DFT results

r2SCAN meta-GGA gives Ni2ZnSn (Fm-3m) a B_0 of 156 GPa.

r2SCAN meta-GGA gives ErZr2Fe9 (R-3m) a B_0 of 141 GPa.

r2SCAN meta-GGA predicts that ZrGa3 intermetallic (No. 139) has a B_0 of 108 GPa.

DFT (PBEsol) gives Cr7C3 (Pnma) a B_0 of 335 GPa.

DFT (PBEsol) predicts that Pa15GeN16 (Im-3m) has a B_0 of 224 GPa.

DFT (PBEsol) predicts that beta-ZrSi (Cmcm) has a B_0 of 153 GPa.

r2SCAN meta-GGA gives the calcium gallium oxide CaGa2O4 (No. 33) a B_0 of 88 GPa.

r²SCAN+U gives Na12Co4(CO3)4(PO4)3(SO4) (Cm) a B_0 of 63 GPa.

r2SCAN meta-GGA gives the tungsten molybdenum silicide W2Mo3Si3 (No. 72) a B_0 of 270 GPa.

r²SCAN+rVV10 gives the yttrium mercury telluride Y3HgTe2 (No. 164) a B_0 of 65 GPa.

r2SCAN meta-GGA predicts that α-Ce3Al has a B_0 of 37 GPa.

r²SCAN+rVV10 gives the copper zinc zirconium telluride CuZnZrTe3 (No. 12) a B_0 of 27 GPa.

r2SCAN meta-GGA predicts that Li2GeS3 (No. 169) has a B_0 of 36 GPa.

DFT (PBEsol) predicts that the niobium arsenide NbAs (No. 109) has a B_0 of 178 GPa. Experiment gives it a bulk modulus of 180 GPa (tetragonal, high-pressure XRD).

r²SCAN+rVV10 predicts that the zirconium sulfide ZrS (No. 194) has a B_0 of 150 GPa.

r2SCAN meta-GGA predicts that Nd2CuSn6 (Cmmm) has a B_0 of 63 GPa.